Computed values

## CaPd5Si (P4/mmm)
SevenNet-l3i5 (machine-learned potential) results
E_form: -0.62 eV/atom

## HgCs2ClBr3 (Immm, no. 71), +1% biaxial strain in (100), no Poisson relaxation
DFT (LDA) results
ΔE vs. the undeformed cell: 1.121 meV per atom
mean in-plane stress (negative in compression): 0.498 GPa

## tetragonal silver indium sulfide, under uniaxial strain of +1% in the [100] direction
mTASK results
calculated bandgap energy: 1.76 eV
experimental value: unstrained AgInS2 (chalcopyrite, I-42d): band gap 1.87 eV (300 K)

## GaBP2 (P-4m2, no. 115), under uniaxial strain of -1.6% in the [100] direction
DFT-PBEsol results
ΔE vs. the undeformed cell: 2.825 meV per atom
σ_uniaxial (tensile > 0): -3.466 GPa

## barium tetrafluorostannate (BaSnF4) (P4/mmm, no. 123)
DFT (LDA) results
remark: doubtful: it includes the strain energy of another functional's geometry
E_form: -3.25 eV/atom

## CrV5 (P4/mmm, no. 123)
mBEEF results
N(E) within ~0.2 eV of E_F: 1.507 states/eV per atom

## In2ScCu3O6 (C2/m, no. 12)
DFT (LDA) results
volume per atom: 12.9 Å^3/atom

## CrTa7 (Cmmm, no. 65)
MS1 results
calculated bandgap energy: 0.00 eV

## Au2Pd3Ba (P6/mmm, no. 191)
PET-OMat-S (machine-learned potential) results
volume per atom: 21.1 Å^3/atom

## NbMo5 (Cmmm)
DFT-PBEsol results
resistivity ρ at 300 K: 5.5 μΩ cm

## NiPt3Fe2 (C2/m, no. 12)
SOGGA11 results
net spin moment: 1.29 μB/atom

## Hg5S4Se (I4/mmm, no. 139)
DFT-PBEsol results
N(E) within ~0.2 eV of E_F: 0.438 states/eV per atom

## Fe5W (P-62m, no. 189)
DFT-PBEsol results
N(E) within ~0.2 eV of E_F: 1.152 states/eV per atom
arithmetic mean of the Voigt and Reuss shear moduli: 165.0 GPa
polycrystalline Young's modulus (Hill): 421.9 GPa
second-order elastic constant C11: 528.4 GPa
second-order elastic constant C12: 243.3 GPa
second-order elastic constant C13: 174.1 GPa

## CaAg2GeS4 (I222), +1.5% uniaxial strain along [100]
SevenNet-0 (machine-learned potential) results
volume per atom: 22.3 Å^3/atom

## ZnMgO2 (I41/amd, no. 141)
DSH results
calculated bandgap energy: 4.91 eV
experimental value: Mg0.5Zn0.5O (alloy): band gap 4.5 eV (film)

## Li2SiSSe2 (Imm2)
DFT-PBEsol results
electron band mass: 0.44 m0

## MoRh2Cu (Pmmm)
DFT-PBEsol results
incompressibility: 264 GPa

## Ga4CdSb4S (R3m, no. 160)
r2SCANh results
calculated E_g (direct): 0.816 eV

## Al3AsSb2 (P3m1, no. 156)
DD-PBE0 results
calculated E_g (direct): 0.820 eV

## HgAg2GeS4 (I-42m, no. 121), biaxial ε_∥ = -3%, (001) plane
DFT (LDA) results
softest optical mode frequency at q = 0 (negative if unstable): 25.09 cm^-1

## SnFeRuZr (F-43m, no. 216), under uniaxial strain of +1.6% in the [110] direction
rMS-RPBEl results
volume per atom: 16.0 Å^3/atom

## MgPb3Sn2Te6 (C2/m)
r2SCAN+rVV10 results
remark: doubtful
electron band mass: 0.20 m0

## InSc2Y3N6 (C2/m, no. 12)
DFT-HSE06 results
incompressibility: 183 GPa

## MnHf2N (Cmcm, no. 63)
DFT-r2SCAN results
E_form: -0.98 eV/atom

## InB4P4Sb (I-4, no. 82)
DFT-r2SCAN results
crystallographic density D_x: 4.462 g/cm^3
average nearest-neighbor distance ⟨d_NN⟩: 2.076 angstrom
cell parameter a: 7.762 angstrom
unit-cell parameter c: 4.988 angstrom
mean In-site bond distance (CN = 4): 2.456 angstrom

## Sn3Pb3S2Se4 (P-3m1, no. 164)
PET-OMAD-S (machine-learned potential) results
second-order elastic constant C44: 43.54 GPa
Poisson's ratio (Voigt–Reuss–Hill average): 0.307
speed of sound (longitudinal, polycrystalline): 3.426 km s⁻¹
shear sound speed (polycrystalline): 1.808 km s⁻¹
Debye temperature derived from elastic moduli: 202.0 K

## barium triselenide (BaSe3) (Cmcm, no. 63)
HLE16 results
calculated E_g (direct): 1.097 eV
experimental value: BaSe3 (P-421m): smallest direct gap 1.7 eV (powder, optical absorption edge)

## MnHfBr6 (R-3)
r2SCAN+rVV10 results
highest spin moment of any atom: 4.587 μ_B

## iodine monobromide (IBr) (P21/c, no. 14)
DD-r2SCANH results
calculated E_g (direct): 2.291 eV

## Cs2ZnO2 (I4/mmm)
PBEsol+D3(BJ) results
E_form: -1.48 eV/atom

## Ga3AgP2Se2 (P-4m2, no. 115)
PET-OMAD-S (machine-learned potential) results
second-order elastic constant C44: 35.83 GPa
Poisson's ratio (Voigt–Reuss–Hill average): 0.307
speed of sound (longitudinal, polycrystalline): 4.598 km s⁻¹
shear sound speed (polycrystalline): 2.428 km s⁻¹
Debye temperature derived from elastic moduli: 287.8 K

## KAgPo (P4/nmm)
SOGGA results
E_form: -0.42 eV/atom